Simulation summary

Compound & Symmetry & System & Theory & Result & experimental value \\
\hline
MoSiC$_2$ & P6$_3$mc, No. 186 & - & PBE & calculated density 5.237 g/cm³; mean NN distance 1.939 Å; unit cell dimension a 3.112 Å; c-axis lattice parameter 11.19 Å; average nearest-neighbor distance at the 4-coordinate Mo site 2.057 Å & - \\
Ti4GeSi & P-6m2 & - & PBE & calculated density 5.228 g/cm³; mean NN distance 2.603 Å; unit cell dimension a 4.475 Å; c-axis lattice parameter 5.352 Å; average distance from the Ti site to its first coordination shell 2.833 Å & - \\
PbHgSe2 & Cm & - & r²SCAN+rVV10 & calculated density 8.057 g/cm³; mean NN distance 2.682 Å; unit cell dimension a 11.91 Å; lattice parameter b 4.277 Å; c-axis lattice parameter 4.579 Å; conventional unit cell angle β 90.20 ° & - \\
In$_2$Ga$_3$AlAs$_6$ & P3m1, No. 156 & - & PBEsol & calculated density 5.170 g/cm³; mean NN distance 2.494 Å; unit cell dimension a 4.089 Å; c-axis lattice parameter 20.30 Å; average nearest-neighbor distance at the 4-coordinate As site 2.517 Å & - \\
1T-NbS$_2$ & - & - & rVV10 & calculated density 4.378 g/cm³; mean NN distance 2.505 Å; unit cell dimension a 3.409 Å; c-axis lattice parameter 5.917 Å; average nearest-neighbor distance at the 6-coordinate Nb site 2.505 Å & NbS2 (P-3m1): a = 3.42, c = 5.938 Å (film, 293 K, synchrotron powder XRD); NbS2 (rhombohedral, R3m): density = 4.4 g/cm³ (298 K) \\
orthorhombic CaBr$_2$ & - & - & PBEsol & calculated density 3.458 g/cm³; mean NN distance 2.870 Å; unit cell dimension a 6.511 Å; lattice parameter b 6.852 Å; c-axis lattice parameter 4.303 Å; average nearest-neighbor distance at the 3-coordinate Br site 2.877 Å & density = 3.353 g/cm³ (orthorhombic, 298 K), a = 6.584, b = 6.871, c = 4.342 Å (diffraction, on the paper's own axes) \\
La$_2$YAlO$_6$ & P4/mmm, No. 123 & - & PBEsol & calculated density 6.159 g/cm³; mean NN distance 2.105 Å; unit cell dimension a 4.095 Å; c-axis lattice parameter 7.872 Å; average nearest-neighbor distance at the 6-coordinate Y site 2.088 Å & - \\
ZrTiTe$_4$ & P$\bar{3}$m1, No. 164 & - & PBE+D3(BJ) & calculated density 6.783 g/cm³; mean NN distance 2.815 Å; unit cell dimension a 3.778 Å; c-axis lattice parameter 12.86 Å; average nearest-neighbor distance at the 3-coordinate Te site 2.815 Å & - \\
Hg$_4$Sb & R$\bar{3}$m, No. 166 & - & PBEsol & calculated density 12.64 g/cm³; mean NN distance 3.045 Å; unit cell dimension a 3.468 Å; average nearest-neighbor distance at the 12-coordinate Sb site 3.312 Å & - \\
LiTaO$_3$ & Pnma, No. 62 & - & PBEsol & calculated density 7.711 g/cm³; mean NN distance 1.927 Å; unit cell dimension a 5.072 Å; lattice parameter b 8.535 Å; c-axis lattice parameter 4.693 Å; smallest separation between any tantalum atom and another atom 1.919 Å & LiTaO3 (trigonal, R3c): density = 7.454 g/cm³ (298 K, X-ray density) \\
TiCrSe$_2$ & P$\bar{3}$m1, No. 164 & - & PBE & calculated density 5.922 g/cm³; mean NN distance 2.622 Å; unit cell dimension a 3.672 Å; c-axis lattice parameter 6.192 Å; average nearest-neighbor distance at the 6-coordinate Cr site 2.618 Å & - \\
SrCaTe$_2$ & P4/mmm, No. 123 & - & r2SCAN & calculated density 4.515 g/cm³; mean NN distance 3.277 Å; unit cell dimension a 4.635 Å; c-axis lattice parameter 6.554 Å; average nearest-neighbor distance at the 6-coordinate Te site 3.277 Å & - \\
La$_2$HfN$_2$Se$_2$ & P$\bar{6}$m2, No. 187 & - & r2SCAN & calculated density 7.143 g/cm³; mean NN distance 2.525 Å; unit cell dimension a 3.716 Å; c-axis lattice parameter 12.49 Å; average nearest-neighbor distance at the 4-coordinate Se site 2.861 Å & - \\
CoNi3GeSi3 & Pm & - & PBEsol & calculated density 6.763 g/cm³; mean NN distance 2.266 Å; unit cell dimension a 5.148 Å; lattice parameter b 3.302 Å; c-axis lattice parameter 5.660 Å; conventional unit cell angle β 90.10 ° & - \\
ZrSiC2 & P63mc & - & PBE & calculated density 4.429 g/cm³; mean NN distance 1.983 Å; unit cell dimension a 3.313 Å; average nearest-neighbor distance at the 4-coordinate Zr site 2.158 Å & - \\
KScHf$_2$O$_6$ & Pmm2, No. 25 & - & PBE & calculated density 6.165 g/cm³; mean NN distance 2.077 Å; unit cell dimension a 3.650 Å; lattice parameter b 7.905 Å; c-axis lattice parameter 5.013 Å; average nearest-neighbor distance at the 5-coordinate Hf site 2.022 Å & - \\
Zr6CB5 & C2/m & - & PBEsol & calculated density 6.028 g/cm³; mean NN distance 2.370 Å; unit cell dimension a 5.913 Å; lattice parameter b 10.22 Å; c-axis lattice parameter 5.926 Å; conventional unit cell angle β 109.3 ° & - \\
ScMn$_2$AlAs & I4mm, No. 107 & - & PBEsol & calculated density 5.587 g/cm³; mean NN distance 2.492 Å; unit cell dimension a 3.762 Å; c-axis lattice parameter 10.78 Å; average nearest-neighbor distance at the 16-coordinate Sc site 3.107 Å & - \\
CuGaOTe & R3m, No. 160 & under 2 GPa & LDA & calculated density 7.668 g/cm³; mean NN distance 2.287 Å; average nearest-neighbor distance at the 12-coordinate Cu site 2.819 Å & - \\
Y$_3$PbC & Pm$\bar{3}$m, No. 221 & - & PBE & calculated density 6.788 g/cm³; mean NN distance 2.662 Å; unit cell dimension a 4.917 Å; average nearest-neighbor distance at the 2-coordinate Y site 2.458 Å & - \\
Ta$_3$As$_5$ & Pmmm, No. 47 & - & PBE & calculated density 11.02 g/cm³; mean NN distance 2.741 Å; unit cell dimension a 3.278 Å; lattice parameter b 4.504 Å; c-axis lattice parameter 9.364 Å; average nearest-neighbor distance at the 8-coordinate As site 2.844 Å & - \\
PbTiO3 & R32 & - & PBE & calculated density 7.220 g/cm³; mean NN distance 2.066 Å; unit cell dimension a 5.770 Å; c-axis lattice parameter 14.51 Å; average nearest-neighbor distance at the 6-coordinate Ti site 2.016 Å & PbTiO3 (P4mm): density = 7.9 g/cm³ (single crystal) \\
SiSn & P6$_3$/mmc, No. 194 & - & PBEsol & calculated density 5.557 g/cm³; mean NN distance 2.810 Å; unit cell dimension a 3.793 Å; c-axis lattice parameter 7.041 Å; smallest separation between any tin atom and another atom 2.810 Å & - \\
InAlSb2 & R3m & - & PBE & calculated density 4.816 g/cm³; mean NN distance 2.740 Å; unit cell dimension a 4.545 Å; c-axis lattice parameter 22.29 Å; average nearest-neighbor distance at the 4-coordinate In site 2.834 Å & - \\